Simulation summary

We ran DFT (r2SCAN) on Ga2 V2 Y1 (space group I4/mmm, #139) (external pressure of 5 GPa) and found that its lattice constant a is 3.771 Å, its lattice constant c is 11.82 Å, its density is 6.524 g/cm³, its mean distance to the nearest neighbour is 2.603 Å, its shortest distance from Ga to its first shell of neighbours is 2.491 Å and its longest distance from Ga to its first shell of neighbours is 2.545 Å.
When Nb5 Ta2 (space group R$\bar{3}$m, #166) is calculated with DFT (r2SCAN), the lattice constant a is 4.672 Å, the lattice constant c is 20.04 Å, the density is 10.87 g/cm³ and the mean distance to the nearest neighbour is 2.847 Å.
When unstrained CuGaO2 (R-3m) is measured, the density is 6.034 g/cm³ (X-ray). When unstrained CuGaO2 (delafossite, R-3m) is measured, a = 2.977, c = 17.171 Å. We ran DFT (r2SCAN) on delafossite CuGaO2 (space group R-3m) (+0.8% uniaxial strain along [0001]) and found that its lattice constant a is 2.959 Å, its lattice constant c is 17.29 Å, its density is 6.281 g/cm³, its mean distance to the nearest neighbour is 1.894 Å, its shortest distance from Cu to its first shell of neighbours is 1.862 Å and its longest distance from Cu to its first shell of neighbours is 1.862 Å.
When Cd1 Ga1 Ir2 (space group Cmmm, #65) is calculated with DFT (r2SCAN), the lattice constant a is 4.293 Å, the lattice constant b is 4.296 Å, the lattice constant c is 6.576 Å, the density is 15.51 g/cm³, the mean distance to the nearest neighbour is 2.647 Å and the mean distance from Ga to its 8 nearest neighbours is 2.586 Å.
When Ir1 Pt1 Ru1 Ti1 (space group Pmmm, #47) is calculated with DFT (r2SCAN), the lattice constant a is 3.839 Å, the lattice constant b is 3.849 Å, the lattice constant c is 3.887 Å, the density is 15.50 g/cm³ and the mean distance to the nearest neighbour is 2.718 Å.
In the lab, Cu2CoSnS4 (I-42m) shows a = 5.4, c = 10.796 Å (stannite, powder XRD) and a density of 4.56 g/cm³ (tetragonal, calculated from lattice parameters, X-ray). When Cu2CoSnS4 (space group I-42m) is calculated with DFT (r2SCAN) (remark: not the ground state), the lattice constant a is 5.382 Å, the lattice constant c is 10.71 Å, the density is 4.634 g/cm³ and the mean distance to the nearest neighbour is 2.309 Å.
We ran DFT (r2SCAN) on N3 W1 Y1 (space group R3c, #161) and found that its lattice constant a is 5.544 Å, its lattice constant c is 13.78 Å, its density is 8.552 g/cm³, its mean distance to the nearest neighbour is 1.971 Å, its shortest distance from N to its first shell of neighbours is 1.875 Å and its longest distance from N to its first shell of neighbours is 1.875 Å.
We ran DFT (r2SCAN) on ordered Ti$_2$Mo$_{0.5}$W$_{0.5}$Al$_3$ (space group C2/m, #12) (+1.6% [010] uniaxial strain) and found that its lattice constant a is 8.143 Å, its lattice constant b is 8.543 Å, its lattice constant c is 5.786 Å, its density is 5.580 g/cm³, its mean distance to the nearest neighbour is 2.689 Å and its shortest distance from W to its first shell of neighbours is 2.679 Å.
We ran DFT (r2SCAN) on C1 Nb2 Zn1 (space group P6$_3$/mmc, #194) and found that its lattice constant a is 3.137 Å, its lattice constant c is 13.63 Å, its density is 7.523 g/cm³, its mean distance to the nearest neighbour is 2.345 Å, its shortest distance from C to its first shell of neighbours is 2.176 Å and its longest distance from C to its first shell of neighbours is 2.176 Å.
Experiment gives unstrained P1 Si1 (Cmc21) a density of 2.4 g/cm³ (powder). We ran r2SCAN+D3(BJ) on P1 Si1 (space group R$\bar{3}$m, #166) (+2% biaxial strain parallel to (0001)) and found that its lattice constant a is 3.587 Å, its lattice constant c is 22.40 Å, its density is 2.358 g/cm³, its mean distance to the nearest neighbour is 2.279 Å, its shortest distance from P to its first shell of neighbours is 2.279 Å and its longest distance from P to its first shell of neighbours is 2.279 Å.
When NaLuO2 (space group P63/mmc) is calculated with DFT (r2SCAN), the lattice constant a is 3.307 Å, the lattice constant c is 11.18 Å, the density is 7.216 g/cm³, the mean distance to the nearest neighbour is 2.304 Å, the shortest distance from O to its first shell of neighbours is 2.235 Å and the longest distance from O to its first shell of neighbours is 2.512 Å.
When Ga3 Sc4 Si5 (space group Cm, #8) is calculated with DFT (r2SCAN), the lattice constant a is 7.775 Å, the lattice constant b is 7.574 Å, the lattice constant c is 7.311 Å, the density is 4.227 g/cm³, the mean distance to the nearest neighbour is 2.621 Å and the β of the conventional cell is 105.0 °.
When Mg3MoP4 (space group Pmn21) (-1% uniaxial strain along [100]) is calculated with hybrid DFT (HSE06), the lattice constant a is 8.054 Å, the lattice constant b is 7.095 Å, the lattice constant c is 6.588 Å, the density is 2.583 g/cm³, the mean distance to the nearest neighbour is 2.371 Å and the shortest distance from Mg to its first shell of neighbours is 2.536 Å.
When Cu1 Ru1 Y1 (space group Imma, #74) is calculated with DFT (r2SCAN), the lattice constant a is 5.082 Å, the lattice constant b is 5.151 Å, the lattice constant c is 7.778 Å, the density is 8.270 g/cm³, the mean distance to the nearest neighbour is 2.711 Å and the shortest distance from Ru to its first shell of neighbours is 2.576 Å.
We ran DFT (r2SCAN) on Co1 Fe1 Ge2 Sc1 (space group I$\bar{4}$m2, #119) (-1.5% biaxial strain parallel to (001)) and found that its lattice constant a is 3.828 Å, its lattice constant c is 9.836 Å, its density is 7.027 g/cm³, its mean distance to the nearest neighbour is 2.413 Å, its shortest distance from Co to its first shell of neighbours is 2.272 Å and its longest distance from Co to its first shell of neighbours is 2.272 Å.
In the lab, unstrained PdP2 (NiP2 type, C2/c) shows a density of 5.631 g/cm³ (calculated from the unit cell). When PdP2 (space group C2/c) (-0.8% uniaxial strain along [001]) is calculated with hybrid DFT (HSE06), the lattice constant a is 6.890 Å, the lattice constant b is 5.842 Å, the lattice constant c is 5.812 Å, the density is 5.605 g/cm³, the mean distance to the nearest neighbour is 2.243 Å and the shortest distance from P to its first shell of neighbours is 2.201 Å.
We ran r2SCAN+D3(BJ) on Al2 O6 Sn1 Zn1 (space group P$\bar{3}$m1, #164) (+2.4% biaxial strain parallel to (0001)) and found that its lattice constant a is 3.163 Å, its lattice constant c is 12.81 Å, its density is 4.997 g/cm³, its mean distance to the nearest neighbour is 1.895 Å, its shortest distance from Zn to its first shell of neighbours is 2.126 Å and its longest distance from Zn to its first shell of neighbours is 2.126 Å.
When Ge1 Si2 (space group I4$_1$/amd, #141) (external pressure of 1.5 GPa) is calculated with DFT (r2SCAN), the lattice constant a is 3.876 Å, the lattice constant c is 16.42 Å, the density is 3.470 g/cm³, the mean distance to the nearest neighbour is 2.360 Å, the shortest distance from Ge to its first shell of neighbours is 2.384 Å and the longest distance from Ge to its first shell of neighbours is 2.384 Å.
We ran DFT (r2SCAN) on ordered Ta$_{1.5}$Nb$_{0.5}$Rh$_2$In (space group Amm2, #38) (+1.6% biaxial strain parallel to (010)) and found that its lattice constant a is 4.524 Å, its lattice constant b is 4.387 Å, its lattice constant c is 17.32 Å, its density is 12.34 g/cm³, its mean distance to the nearest neighbour is 2.699 Å and its shortest distance from Nb to its first shell of neighbours is 2.658 Å.
When Hf1 In1 Ru2 (space group Fm$\bar{3}$m, #225) is calculated with DFT (r2SCAN), the lattice constant a is 6.422 Å, the density is 12.42 g/cm³ and the mean distance to the nearest neighbour is 2.781 Å.
We ran DFT (r2SCAN) on ordered Sn$_{0.375}$Ge$_{0.625}$ (space group Cm, #8) (+3% biaxial strain parallel to (001)) and found that its lattice constant a is 16.28 Å, its lattice constant b is 4.369 Å, its lattice constant c is 7.305 Å, its density is 5.260 g/cm³, its mean distance to the nearest neighbour is 2.565 Å and its shortest distance from Ge to its first shell of neighbours is 2.511 Å.
In the lab, Li2 O3 Pt1 (C2/m) shows a = 5.184 Å (on the paper's own axes). When Li2 O3 Pt1 (space group C2/m, #12) (external pressure of 10 GPa) is calculated with DFT (r2SCAN), the lattice constant a is 5.096 Å, the lattice constant b is 8.815 Å, the lattice constant c is 4.904 Å, the density is 8.255 g/cm³, the mean distance to the nearest neighbour is 2.022 Å and the shortest distance from O to its first shell of neighbours is 2.007 Å.
When Al1 Zn3 (space group R$\bar{3}$m, #166) (-1.5% biaxial strain parallel to (0001)) is calculated with DFT (r2SCAN), the lattice constant a is 5.500 Å, the lattice constant c is 6.797 Å, the density is 6.242 g/cm³, the mean distance to the nearest neighbour is 2.750 Å, the shortest distance from Zn to its first shell of neighbours is 2.750 Å and the longest distance from Zn to its first shell of neighbours is 2.767 Å.
When Ag1 Cu5 (space group P4/mmm, #123) (external pressure of 10 GPa) is calculated with DFT (r2SCAN), the lattice constant a is 2.623 Å, the lattice constant c is 10.25 Å, the density is 10.03 g/cm³, the mean distance to the nearest neighbour is 2.477 Å, the shortest distance from Cu to its first shell of neighbours is 2.447 Å and the longest distance from Cu to its first shell of neighbours is 2.673 Å.